Calculated properties

At the DFT (PBEsol) level, the (100) HfCoNiSi₂ surface [P4/nmm] (7.4 Å thin film) shows a WF of 4.66 eV.
At the DFT (r2SCAN) level, the (001) surface of ZrNi4As2 [P42/mnm] (3.7 Å film) shows a WF of 4.59 eV.
According to HSE03, Ce substituting for La in LAO (LaAlO₃) [Imma] (x_Ce = 25%) has a total magnetic moment per cell of 1 μB and a highest spin magnetic moment among all atomic sites of 0.977 μB.
At the DFT (r2SCAN) level, NaCl-type scandium monosulfide shows an average DOS within approximately ±0.2 eV of the Fermi level of 0.519 states/eV per atom and an average Fermi velocity of 7.454 10⁵ m/s.
At the MACE-MPA-0+D3(BJ) (machine-learned potential) level, ZrGeSi4N8 [Pm] shows a formation energy per atom of -1.00 eV atom⁻¹.
At the PBE+D3(BJ) level, WMoO₄ [Cm] shows a direction-averaged hole mass mh (harmonic mean) of 0.475 m_e, a Hill shear modulus of 59.81 GPa, an aggregate Young's modulus Y (VRH) of 151.0 GPa and a Voigt-Reuss-Hill Poisson ratio ν_VRH of 0.263.
At the PET-OMat-S (machine-learned potential) level, the (010) AuCuSn₂ surface [Imm2] (10.5 Å thin film) shows a surface energy per unit area of 0.87 J/m^2.
According to DFT (LDA), a sheet of boron nitride (BN) has an EA of 1.59 eV.
At the DFT (LDA) level, Nb substituting for Mo in TiMoS₂Te₂ [P6̄m2] (x_Nb = 25%) shows an average DOS within approximately ±0.4 eV of the Fermi level of 0.697 states/eV per atom, a total magnetic moment per cell of 0.005 μB and a highest spin magnetic moment among all atomic sites of 0.001 μB.
According to DFT (PBE), In₅P₄As [I4̄m2] (remark: doubtful: the gap is so narrow that the bands may be inverted) has an effective mass of electrons of 0.02 m_e.
According to DFT (LDA), the (100) surface of NbAs2 [C2/m] (16.2 Å film) has a surface energy per unit area of 1.78 J/m^2.
At the DFT (PBE) level, CsPbF3 [Amm2] shows a lattice parameter a of 4.933 Å, a b lattice parameter of 9.701 Å, a c lattice constant of 9.702 Å, a crystal density of 5.681 g/cc, a mean distance to the closest neighbouring atom of 2.604 Å and a mean separation ⟨d⟩ between fluorine and its 2 closest neighbors of 2.466 Å. As measured, CsPbF3 (Pm-3m) has a density of 6 g/cm³.
According to DFT (LDA), a neutral Cd vacancy (site 3 of 5) in Cd5ZnSSe5 [P3m1] (36-atom cell) (remark: doubtful) has a total magnetic moment per cell of 0.000 μB.
At the DFT (PBEsol) level, substitutional P in hexagonal diamond silicon [P6₃/mmc] (-1.5% (0001) epitaxial strain, dopant fraction 1/36) shows a lattice parameter a of 3.769 Å, a c lattice constant of 6.319 Å, an average of the 4 shortest interatomic distances from the doping site of 2.316 Å and a relative change in volume per atom of -0.704 %.
According to AM05, the (110) C11b tungsten disilicide surface (9.0 Å thin film) has an average DOS within approximately ±0.2 eV of the Fermi level of 0.463 states/eV per atom.
At the hybrid DFT (HSE06) level, nickel(II) oxide (NiO) [R3̄m] (remark: doubtful: the step to a band edge, which was taken from another method's bands, may not hold here) shows a calculated largest eigenvalue gap in the neighborhood of the Fermi level of 4.514 eV and a calculated energy gap between occupied and unoccupied states of 4.514 eV. In experiments on it, the band gap is 4.0 eV (powder, O K-edge x-ray emission and absorption).